First-principles data

r²SCAN predicts that Al4As3Sb (Pmm2) (-0.5% biaxial strain in the (001) plane) has a lattice constant a of 4.082 Å, a lattice parameter b of 8.173 Å, a c-axis length of 5.823 Å, a crystallographic density Dx of 3.885 g cm⁻³, a mean NN distance of 2.483 Å and a d_min(Al–first shell) of 2.448 Å.
r²SCAN gives Ga2Al4N5P (P3m1, No. 156) ((11-20)-plane biaxial strain: +2.25%) a lattice constant a of 3.277 Å, a c-axis length of 16.33 Å, a crystallographic density Dx of 3.879 g cm⁻³, a mean NN distance of 1.957 Å, a d_min(N–first shell) of 1.913 Å and a largest N–ligand distance in the first coordination shell of 2.001 Å.
r²SCAN predicts that ordered Mg0.5Cd0.5O (R-3m, No. 166) has a lattice constant a of 3.140 Å, a c-axis length of 15.75 Å, a crystallographic density Dx of 6.248 g cm⁻³, a mean NN distance of 2.192 Å, a d_min(O–first shell) of 2.141 Å and a largest O–ligand distance in the first coordination shell of 2.344 Å.
In the lab, unstrained ZnSe (wurtzite, P63mc) shows a = 3.98, c = 6.53 Å and a density of 5.26 g/cm³ (300 K). r²SCAN gives 2H-zinc selenide (+1% uniaxial deformation along [11-20]) a lattice constant a of 3.997 Å, a c-axis length of 6.560 Å, a crystallographic density Dx of 5.245 g cm⁻³, a mean NN distance of 2.453 Å, a d_min(Zn–first shell) of 2.453 Å and a largest Zn–ligand distance in the first coordination shell of 2.459 Å.
r²SCAN gives SrRuP (P4/nmm, No. 129) a lattice constant a of 4.019 Å, a c-axis length of 9.086 Å, a crystallographic density Dx of 4.970 g cm⁻³ and a mean NN distance of 2.624 Å.
r²SCAN predicts that Ga3Te2 (C2/m, No. 12) has a lattice constant a of 7.111 Å, a lattice parameter b of 4.094 Å, a c-axis length of 8.862 Å, a mean NN distance of 2.892 Å and an average distance d_avg from Ga to the 6 nearest atoms of 2.914 Å.
In the lab, Si (P63/mmc) shows a = 3.8, c = 6.28 Å (δ, hP4, metastable, decompressed from β-Si). In the lab, Si (Fd-3m) shows a density of 2.3283 g/cm³ (293 K). r²SCAN gives hexagonal diamond silicon (P6_3/mmc, No. 194) a lattice constant a of 3.832 Å, a c-axis length of 6.342 Å, a crystallographic density Dx of 2.313 g cm⁻³, a mean NN distance of 2.353 Å and an average distance d_avg from Si to the 4 nearest atoms of 2.357 Å.
r²SCAN gives CaYC4 (Cmmm) (+3% uniaxial strain along [001]) a lattice constant a of 5.253 Å, a lattice parameter b of 6.252 Å, a c-axis length of 5.439 Å, a crystallographic density Dx of 3.292 g cm⁻³, a mean NN distance of 1.678 Å and a d_min(Y–first shell) of 2.485 Å.
r²SCAN gives InGa4P5 (I-4) a lattice constant a of 8.755 Å, a c-axis length of 5.544 Å, a crystallographic density Dx of 4.287 g cm⁻³ and a mean NN distance of 2.380 Å.
PBEsol gives Gd3ScO (Pm-3m, No. 221) (remark: not the ground state) a lattice constant a of 4.827 Å, a crystallographic density Dx of 7.866 g cm⁻³, a mean NN distance of 2.613 Å, a d_min(Gd–first shell) of 2.413 Å and a largest Gd–ligand distance in the first coordination shell of 2.413 Å.
Measurements on TaV2 (Fd-3m) find a = 7.16 Å (diffraction). r²SCAN predicts that C15 TaV2 (Fd-3m, No. 227) has a lattice constant a of 7.101 Å, a crystallographic density Dx of 10.49 g cm⁻³ and a mean NN distance of 2.655 Å.
r²SCAN predicts that NaYRuH6 (F-43m, No. 216) ((111)-plane biaxial strain: -2.4%) has a lattice constant a of 6.918 Å, a crystallographic density Dx of 4.399 g cm⁻³, a mean NN distance of 1.853 Å, a d_min(Na–first shell) of 2.414 Å, a largest Na–ligand distance in the first coordination shell of 2.482 Å and an out-of-plane strain normal to (111) of 1.474 %.
As measured, BiSBr (Pnma) has a density of 6.83 g/cm³ (298 K, X-ray). HSE06+D3 gives bismuth sulfobromide (BiSBr) (P3m1, No. 156) a lattice constant a of 4.060 Å, a c-axis length of 6.421 Å, a crystallographic density Dx of 5.815 g cm⁻³ and a mean NN distance of 2.823 Å.
PBEsol gives Ti6GeSi2 (P-62m, No. 189) a lattice constant a of 6.862 Å, a c-axis length of 3.422 Å, a crystallographic density Dx of 4.949 g cm⁻³ and a mean NN distance of 2.576 Å.
r2SCAN+D3(BJ) predicts that MgAu2F8 (C2/m) (-1.5% biaxial strain in the (001) plane) has a lattice constant a of 8.729 Å, a lattice parameter b of 6.351 Å, a c-axis length of 5.423 Å, a crystallographic density Dx of 6.459 g cm⁻³, a mean NN distance of 1.929 Å and a d_min(Au–first shell) of 1.909 Å.
r²SCAN gives Ga4AlP4As (Imm2, No. 44) a lattice constant a of 3.890 Å, a lattice parameter b of 3.890 Å, a c-axis length of 27.48 Å, a crystallographic density Dx of 4.031 g cm⁻³ and a mean NN distance of 2.376 Å.
r²SCAN gives KTlS (P3m1, No. 156) a lattice constant a of 4.253 Å, a c-axis length of 6.133 Å, a crystallographic density Dx of 4.763 g cm⁻³ and a mean NN distance of 2.926 Å.
In experiments on CoS (P63/mmc), the density is 5.95 g/cm³. r2SCAN+D3(BJ) predicts that CoS (P4/nmm) has a lattice constant a of 3.605 Å, a c-axis length of 4.810 Å, a crystallographic density Dx of 4.834 g cm⁻³, a mean NN distance of 2.155 Å and an average distance d_avg from Co to the 4 nearest atoms of 2.155 Å.
Experiment gives unstrained CaWO4 (scheelite, I41/a) a = 5.242, c = 11.372 Å (298 K, X-ray diffraction) and a density of 6.1 g/cm³ (synthetic). r²SCAN gives scheelite calcium tungstate ((001)-plane biaxial strain: -0.75%) a lattice constant a of 5.203 Å, a c-axis length of 11.40 Å, a crystallographic density Dx of 6.194 g cm⁻³, a mean NN distance of 1.897 Å, a d_min(O–first shell) of 1.788 Å and a largest O–ligand distance in the first coordination shell of 1.788 Å.
Experiment gives BN (F-43m) a = 3.616 Å (cubic, 300 K) and a density of 3.45 g/cm³ (cubic (borazon), single crystal). r²SCAN predicts that cubic boron nitride has a lattice constant a of 3.613 Å, a crystallographic density Dx of 3.494 g cm⁻³, a mean NN distance of 1.565 Å, a d_min(N–first shell) of 1.565 Å and a largest N–ligand distance in the first coordination shell of 1.565 Å.
r²SCAN predicts that Ag2ZnPbSe4 (I-42m, No. 121) (at a pressure of 3 GPa) has a lattice constant a of 5.771 Å, a c-axis length of 12.36 Å, a crystallographic density Dx of 6.487 g cm⁻³, a mean NN distance of 2.494 Å and a ⟨d⟩ from the Se site to its 4 NNs of 2.563 Å.
In experiments on TaCo2Al (Fm-3m), a = 5.93 Å. r²SCAN predicts that L21 TaCo2Al has a lattice constant a of 5.921 Å, a crystallographic density Dx of 10.42 g cm⁻³ and a mean NN distance of 2.564 Å.
r²SCAN gives RbBeAs (P-6m2, No. 187) a lattice constant a of 3.899 Å, a c-axis length of 5.569 Å, a crystallographic density Dx of 3.837 g cm⁻³ and a mean NN distance of 2.694 Å.
r²SCAN gives NbVO5 (Ama2, No. 40) ((001)-plane biaxial strain: +3.6%) a lattice constant a of 9.813 Å, a lattice parameter b of 8.005 Å, a c-axis length of 7.240 Å, a crystallographic density Dx of 2.614 g cm⁻³, a mean NN distance of 1.704 Å and a d_min(V–first shell) of 1.704 Å.